Calculated properties

According to rSCAN, Zn2MgO3 (space group Cm) (remark: doubtful: it includes the strain energy of another functional's geometry) has a ΔH_f of -2.04 eV atom⁻¹.
According to MEAM (force field), Ni2FeMn (space group P4mm) (remark: without LO-TO splitting) has a highest phonon wavenumber at q = 0 (without LO–TO splitting) of 280 cm⁻¹.
At the GGA-PBE level, the (110) facet of HfS2 (space group I-42d) (5.8 Å film) (remark: doubtful: the cells may differ in a second way, such as a distortion that only some of them made, so their differences needn't come from the stated change) shows a computed direct band gap of 1.891 eV.
At the r2SCAN+D3(BJ) level, WNbS3Se (space group P3m1) (remark: doubtful: it includes the strain energy of another functional's geometry) shows a ΔH_f of -1.03 eV atom⁻¹.
According to GGA-PBE, a neutral Zn vacancy (V_{Zn}) in Zn2Mg3O5 (space group R-3m) (40-atom cell) has a net spin magnetisation per cell of 1.984 μB and a maximum local spin moment of 0.209 μB.
At the GGA-PBE level, a neutral Si vacancy (V_{Si}) (site 1 of 4) in PdPt3Si4 (space group Pm) (32-atom cell) shows an average nearest-neighbor outward relaxation at the defect site of 0.005 Å and a max. displacement of host atoms of 0.129 Å.
According to GGA-PBE, the (110) facet of InAgY (space group I4mm) (12.4 Å film) has an average nearest-neighbour interatomic distance of 3.006 Å, a slab thickness between the outermost nuclei of 10.02 Å and a separation of the closest pair of atoms of 2.910 Å.
At the r2SCAN meta-GGA level, a neutral Ga-on-Sc antisite defect (Ga_{Sc}) in Ga2Pt2TaSc (space group Pmc21) (24-atom cell) shows a near-Fermi-level density of states (DOS, window half-width ≈ 0.4 eV) of 0.556 states/eV per atom.
According to HSE06 hybrid DFT, Bi on the Te site (Bi_{Te}) in zincblende CdTe (space group F-43m) (1 in 16) (remark: doubtful) has a net spin magnetisation per cell of 1 μB.
At the revPBE level, the (110) facet of body-centered cubic Mo (17.9 Å film) shows a near-Fermi-level density of states (DOS, window half-width ≈ 0.2 eV) of 0.777 states/eV per atom.
According to PBE+D3(BJ), the (110) surface of zinc-blende InP (space group F-43m) (6.2 Å film) has a surface energy γ of 0.87 J m-2. In the lab, the (110) surface of InP (F-43m) shows a surface energy of 0.86 J/m² ((110) face, fracture surface energy).
At the RPBE level, the (11-20) facet of ZnMgSSe (space group P3m1) (8.1 Å film) shows an electron affinity (EA) of 3.32 eV.
At the GGA-PBE level, a (0001) surface slab of TiMgO3 (about 9 Å thick) shows a valence band maximum below the vacuum level of 4.28 eV.
At the GGA-PBE level, Cd on the In site (Cd_{In}) in chalcopyrite InCuS2 (1 in 8) shows a unit-cell edge length a of 5.563 Å, a unit cell dimension c of 11.28 Å, an average distance from the impurity site to the 4 nearest atoms of 2.551 Å and a relative change in volume per atom of -0.165 %.
At the GGA-PBEsol level, a neutral N vacancy (V_{N}) (next to 1 La and 5 Y) in Y3LaN4 (space group Cmmm) (32-atom cell) shows an average nearest-neighbor outward relaxation at the defect site of 0.110 Å and a max. displacement of host atoms of 0.128 Å.
At the AM05 level, the (11-20) facet of CuPt-type AlInP2 (8.0 Å film) shows a computed direct band gap of 1.714 eV. Experiment gives Al0.5In0.5P (alloy, F-43m) a smallest direct gap of 2.69 eV (film, 5 K).
At the DFT-LDA level, Zn4Te3Se (space group P-43m) shows a computed band gap of 0.90 eV.
At the r2SCAN meta-GGA level, Pb2CdCs3F9 (space group P-3m1) shows a ΔH_f of -2.73 eV atom⁻¹.
According to GGA-PBE, the (100) surface of Pb2SSe (space group Pmmn) (6.5 Å film) has a workfunction of 4.34 eV.
At the PET-OMat-S (machine-learned potential) level, the (100) facet of Al3CuLa (space group I4mm) (6.5 Å film) shows a surface energy γ of 1.19 J m-2.
At the GGA-PBEsol level, Zr4C3N (space group Pm-3m) shows a ΔH_f of -1.22 eV atom⁻¹.
According to GGA-PBE, the (10-10) facet of MoTaN2 (space group P-3m1) (7.5 Å film) has a near-Fermi-level density of states (DOS, window half-width ≈ 0.2 eV) of 0.430 states/eV per atom.
At the PET-OMat-S (machine-learned potential) level, Nb2Ta2As4SbP3 (space group Cm) shows a ΔH_f of -0.46 eV atom⁻¹.
According to SCAN, GaInO3 (space group R-3) has a computed largest spacing between adjacent energy levels near the Fermi level of 2.029 eV and a computed HOMO-LUMO energy gap ΔE_HL of 2.029 eV. Experiment gives GaInO3 (β-Ga2O3 type, C2/m) a band gap of 3.3 eV (approximate).